Simulation summary

Within GGA-PBEsol, alpha-Ta2C (space group P-3m1) ((0001) in-plane biaxial strain of +1%) is found to have a relative change in the (0001) interplanar spacing of -0.545 %.

Within GGA-PBE, trigonal Ga2NP (space group P3m1) (ε_[11-20] = +0.75%, uniaxial) is found to have a cell length a of 3.558 Å, a lattice constant c of 17.61 Å, a crystal density of 4.735 g/cc, an average nearest-neighbor distance ⟨d_NN⟩ of 2.099 Å, a shortest N–neighbor distance in the first coordination shell of 1.963 Å and a first-shell N bond distance (max.) of 2.137 Å.

B2 RuAl (space group Pm-3m) was studied in DFT-LDA, where its volume equals 13 Å³/atom. Experiment gives it a volume of 13.39 Å³/atom (diffraction).

A sheet of CdCl2 (-0.8% biaxial strain in its plane) was studied in DFT-LDA, where its ΔE vs. the undeformed cell equals 1.241 meV per atom and its mean normal membrane stress (tension positive) equals -0.360 N/m.

rhombohedral ZnMn3O7 (space group R-3) was studied in PBE+U, where its net spin moment equals 0.8 Bohr magnetons per atom.

Within GGA-PBEsol, monoclinic In4GaYN6 (space group Cm) is found to have a volume of 15 Å³/atom.

Within r²SCAN, hexagonal In2GaAlS6 (space group P-6m2) is found to have a formation energy of -0.8 eV/atom.

Within GGA-PBEsol, Cd2In2O5 (space group P63/mmc) (remark: doubtful: it includes the strain energy of another functional's geometry) is found to have a formation energy of -1.3 eV/atom.

Within GGA-PBE, monoclinic Ge2SSe3 (space group C2) ((100) in-plane biaxial strain of +2%) is found to have a volume of 29 Å³/atom.

monoclinic Sc2AlY3N6 (space group P2/m) was studied in PET-OMat-S (machine-learned potential), where its G_VRH equals 106.7 GPa, its Hill Young's modulus E_H equals 264.1 GPa, its ν_H equals 0.237, its isotropic aggregate V_P equals 7.795 km s⁻¹, its transverse acoustic velocity v_T in polycrystalline form equals 4.574 km s⁻¹ and its Debye temperature from elastic constants equals 647.2 K.

tetragonal GeO2 ([100] axis strained by +1.6%, remaining dimensions unchanged) was studied in GLLB-SC, where its hole effective mass m_h* harmonically averaged over directions equals 1.908 mₑ.

orthorhombic Zr3TiN4 (space group Pmmm) ((010) biaxial strain, ε_∥ = +1.6%, ε_⊥ = 0) was studied in GGA-PBE, where its average nearest-neighbor distance ⟨d_NN⟩ equals 2.262 Å, its shortest Zr–neighbor distance in the first coordination shell equals 2.265 Å and its first-shell Zr bond distance (max.) equals 2.337 Å.

tetragonal AgKBr2 (space group P4/mmm) was studied in PET-MAD-S 1.6 (machine-learned potential), where its volume equals 27 Å³/atom.

Within GGA-PBEsol, monoclinic PdCo2Ni (space group P21/m) ((100) in-plane biaxial strain of -1%) is found to have a net spin moment of 1.1 Bohr magnetons per atom.

Within DFT-LDA, tetragonal LaTiO2S (space group P4/mmm) (at a pressure of 6 GPa) is found to have a DOS within ~0.2 eV of E_F of 0.344 states/eV per atom.

monoclinic CsRb3Se6 (space group Cm) was studied in GGA-PBEsol, where its volume equals 33 Å³/atom.